HSE06+BSE gives ilmenite-type ZnTiO₃ [R3̄] (uniaxial ε_[0001] = +1%, ε⊥ = 0) a binding energy Eb of the lowest-energy direct exciton of 0.414 eV, an energy of the first bright exciton of 4.447 eV and a refractive index at λ = 589 nm from the Bethe–Salpeter equation of 2.393.
r²SCAN predicts that BaCuGa3 [I4mm] (+2.4% biaxial strain in the (001) plane, other dimensions held) has an average nearest-neighbor distance of 2.761 Å, a minimum distance from Cu to its nearest neighbors of 2.570 Å and a d_max from Cu to its first coordination shell of 2.671 Å.
r²SCAN gives SbInF₆ [R3̄] (-2.25% biaxial strain parallel to (0001)) (remark: doubtful) a hole conductivity effective mass (directional harmonic mean) of 1.772 m₀.
r²SCAN predicts that ordered In₀.₇₅Al₀.₂₅P₀.₅Sb₀.₅ [Amm2] ([100] axis strained uniaxially by -1%) has an a of 4.302 Å, a b of 8.618 Å, a c of 12.34 Å, a density of 4.915 g/cm^3, an average nearest-neighbor distance of 2.568 Å and a minimum distance from P to its nearest neighbors of 2.441 Å.
HISS predicts that Ba₂IrO₆ [Fm3̄m] (+4.5% biaxial strain parallel to (110)) (remark: doubtful: the cells may be in different spin or electronic states, so their differences needn't come from the stated change) has a DOS near EF (about ±0.2 eV) of 0.380 states/eV per atom, an E_strain of 7.000 meV atom⁻¹ and a mean in-plane normal stress in the tension-positive convention of 3.569 GPa.
MACE-MPA-0 (machine-learned potential) gives RhPt₆Ag₃ [P3m1] a bulk modulus of 176 GPa.
GGA-PBEsol predicts that CuNCO [Cm] ([010] axis strained uniaxially by +1.2%) (remark: doubtful) has a hole conductivity effective mass (directional harmonic mean) of 2.715 m₀.
GGA-PBEsol gives Bi₂Te₃ [R3̄c] a calculated band gap of 0.31 eV. As measured, Bi2Te3 (rhombohedral tetradymite, R-3m) has a band gap of 0.15 eV (spectroscopy).
HSE12s predicts that a sheet of ordered SnSe₀.₅Te₀.₅ (+2% in-plane biaxial strain) has an EA of 3.38 eV.
TM predicts that Tl₂SeCl₄Br₂ [I4/mmm] has a hole conductivity effective mass (directional harmonic mean) of 2.983 m₀.
HSE gives W₃Pt₂Ni [P4/mmm] a lowest zone-center optical phonon frequency (negative if imaginary) of 78.28 cm-1.
r²SCAN predicts that Rb₂GeClBr₅ [I4mm] (remark: doubtful) has a hole conductivity effective mass (directional harmonic mean) of 1.138 m₀.
GGA-PBEsol predicts that Ca₃LuNP₂ [Immm] (remark: doubtful: the gap is so narrow that the bands may be inverted) has a hole conductivity effective mass (directional harmonic mean) of 0.245 m₀.
SOGGA predicts that MoMn3Te4 [P-43m] (remark: doubtful) has a ΔHf of 0.07 eV atom⁻¹.
G0W0+BSE gives cinnabar-type HgSe [P3₂21] (+2.4% [112̄0]/[11̄00] shear strain) a median optical transition energy E_med of 3.986 eV.
r²SCAN gives Ag₂NiAu [P4/mmm] (pressurized to 6 GPa) an a of 2.798 Å, a c of 7.638 Å, a density of 13.09 g/cm^3, an average nearest-neighbor distance of 2.665 Å, a minimum distance from Ag to its nearest neighbors of 2.621 Å and a d_max from Ag to its first coordination shell of 2.885 Å.
GGA-PBEsol predicts that Na₂TlBr₃ [Immm] has a density of 4.593 g/cm^3, an average nearest-neighbor distance of 2.980 Å, an a of 4.288 Å, a b of 6.281 Å, a c of 13.16 Å and a Na-site bond length averaged over the 6 nearest neighbours of 3.041 Å.
Stillinger-Weber (force field) predicts that ordered Cd₀.₂₅Hg₀.₇₅S₀.₅Te₀.₅ [R3m] has an isotropic shear modulus μ (Hill approximation) of 18.26 GPa, an E_Hill of 48.97 GPa, a second-order elastic constant C11 of 75.44 GPa, a second-order elastic constant C12 of 39.09 GPa, a second-order elastic constant C13 of 37.32 GPa and a second-order elastic constant C33 of 83.98 GPa.
r²SCAN predicts that ordered Mg₂Cd₀.₅Hg₀.₅SnSe₄ [Pm] has a density of 4.720 g/cm^3, an average nearest-neighbor distance of 2.634 Å, an a of 7.304 Å, a b of 4.220 Å, a c of 14.60 Å and a conventional-cell β of 90.02 °.
r²SCAN gives Mo₅Ni₆Al [Immm] a bulk modulus of 235 GPa.
HSE06+D3 predicts that ordered In₀.₅Ga₀.₅S₀.₂₅Se₀.₇₅ [Pm] has an electron band mass of 0.18 m₀.
GGA-PBEsol gives Cd4Bi2O [I4/mmm] a ΔHf of -0.13 eV atom⁻¹.
HSE predicts that TiTaGe₂Si₂ [F222] has a lowest zone-center optical phonon frequency (negative if imaginary) of 115.1 cm-1.
MACE-MPA-0 (machine-learned potential) gives Cd₄MgHgSe₄Te₂ [Pmm2] (pressurized to 3 GPa) a V/N of 29.9 Å^3/atom.
BEEF-vdW predicts that Y₂C electride [R3̄m] (+1.5% biaxial strain parallel to (101̄0)) has a DOS near EF (about ±0.2 eV) of 0.897 states/eV per atom, a mean Fermi velocity ⟨vF⟩ of 2.142 10⁵ m/s, an E_strain of 3.984 meV atom⁻¹ and a mean in-plane normal stress in the tension-positive convention of 1.819 GPa.
r2SCAN+D3(BJ) predicts that LuZnPTe [R3̄m] has a ΔHf of -0.97 eV atom⁻¹.
LAK predicts that SrMnO3 [R-3c] (remark: not the ground state) has a DOS near EF (about ±0.2 eV) of 0.164 states/eV per atom, a near-EF spin polarization of -48.20 % and a maximum site-projected spin moment of 2.873 Bohr magnetons. Experiment gives SrMnO3 (cubic, Pm-3m) an ordered moment of 2.6 μB (for Mn, 77 K).
r²SCAN predicts that ordered InAs₀.₅Sb₀.₅ [P4/nmm] (starting from the Pmmn structure) has a calculated band gap of 0.00 eV. Experiment gives InAs0.5Sb0.5 (alloy, zinc blende, F-43m) a band gap of 0.11 eV (film, 5 K, magneto-infrared transmission).
PBEsol+DMFT predicts that RuFe₃Cd₄ [P4/mmm] has a max. long-lived d moment (PM state) of 2.474 Bohr magnetons and a largest instantaneous d-shell moment m_inst of 2.640 Bohr magnetons.
SevenNet-l3i5 (machine-learned potential) gives MoPd₅ [P6̄2m] (remark: without LO-TO splitting) a top zone-centre optical mode of 195 cm-1.
AM05 predicts that Mn₂Zn₃Al₃ [Pmmm] has a DOS near EF (about ±0.2 eV) of 0.346 states/eV per atom, a near-EF spin polarization of -17.86 % and a maximum site-projected spin moment of 2.656 Bohr magnetons.
TASK gives Pb₄MnSe₂Te₃ [I4mm] (remark: not the ground state) a net magnetic moment μ of 0.50 μB/atom.